First-principles data

Li3InP2 [P42/nmc]; HSE06; computed smallest direct gap: 1.77 eV; computed SOC-corrected band gap: 1.75 eV; mass density: 3.07 g/cm³; formation energy ΔEcp relative to the most competing phases: -42 meV per atom [measured: Li3InP2 (I41/acd): band gap 1.99 eV (powder, UV-Vis reflectance)]